First-principles data

Crystal	Space group	Case	Theory	Remark	Result	lab value
SrNi4Sn2	-	thin film exposing the (101) face, about 8 Å thick, with Cu for the outermost Ni	DFT-r2SCAN	-	work function 3.60 eV	-
tetragonal HfZr3VN5	#107	-	HISS	not the ground state	maximum site-projected spin moment 2.223 Bohr magnetons	-
RbScTe2	R-3m	-	PET-OMat-S (machine-learned potential)	-	elastic modulus C44 18.51 GPa; ν (Hill average) 0.248; polycrystalline P-wave velocity 3.375 km/s; S-wave velocity of the polycrystalline material 1.953 km/s; θ_D^el 197.7 K	-
Hf3VS8	P2/m	neutral S vacancy (site 2 of 4), 24-atom cell	rVV10	-	electronic DOS in a window of about ±0.4 eV centered on the Fermi energy 0.478 states/eV per atom; spin polarisation of the electronic states near the Fermi level 50.37 %; net spin magnetic moment per cell 3.55 Bohr magnetons; maximum site-projected spin moment 1.230 Bohr magnetons	-
paramelaconite (Cu4O3)	-	point defect As_{O} (site 2 of 2), 8.33% As	DFT-r2SCAN	-	electronic DOS in a window of about ±0.4 eV centered on the Fermi energy 0.188 states/eV per atom; spin polarisation of the electronic states near the Fermi level -49.65 %; net spin magnetic moment per cell 4.999 Bohr magnetons; maximum site-projected spin moment 0.572 Bohr magnetons	-
trigonal CoNi2Cu2	#164	-	DFT-PBEsol	-	lowest zone-center optical phonon frequency (negative if imaginary) 80.56 cm⁻¹	-
AgInBi	Immm	-	DFT-PBEsol	-	atomic volume 24.2 Å³/atom	-
monoclinic Zr2TaSnSe8	#6	free-standing 2D crystal, 2 layers	rVV10	doubtful	work function 5.58 eV	-
tetragonal digallium pentatelluride	#87	point defect Nb_{Ga}, 12.5% Nb	DD-r²SCANH	-	calculated largest eigenvalue gap in the neighborhood of the Fermi level 0.872 eV; calculated HOMO-LUMO gap 0.872 eV; net spin magnetic moment per cell 2 Bohr magnetons; maximum site-projected spin moment 1.403 Bohr magnetons	Ga2Te5 (I4/m): smallest direct gap 1.36 eV (film, optical absorption corrected for scattering)
tetragonal tin(IV) sulfide	#141	point defect C_{S}, 1 in 16	DFT-PBEsol	-	substitution energy 5.24 eV	-
tetragonal Au5Cu4	#139	-	r²SCAN+SOC	doubtful: it includes the strain energy of another functional's geometry	heat of formation -0.04 eV/atom	-
Ir2Rh7	P-31m	-	PET-OMat-S (machine-learned potential)	-	atomic volume 14.1 Å³/atom	-
trigonal HgZn3STe3	#156	-	DFT-PBEsol	-	heat of formation -0.35 eV/atom	-
(010) monoclinic LiSbS surface	#11	10.9 Å film	r²SCAN+D4	doubtful: the cells may differ in a second way, such as a distortion that only some of them made, so their differences needn't come from the stated change	calculated bandgap energy 0.00 eV	-
(100) tetragonal ZrPd2Cu surface	#139	5.9 Å film	DFT-r2SCAN	-	average nearest-neighbor distance 2.739 angstrom; film thickness (nucleus to nucleus) 3.994 angstrom; shortest interatomic distance d_min 2.700 angstrom	-
tetragonal AuAg5Te8	#82	point defect C_{i} (q = 0), 28-atom cell, from the pure elements	DFT-HSE06	doubtful: it includes the strain energy of another functional's geometry	E_form 4.11 eV	-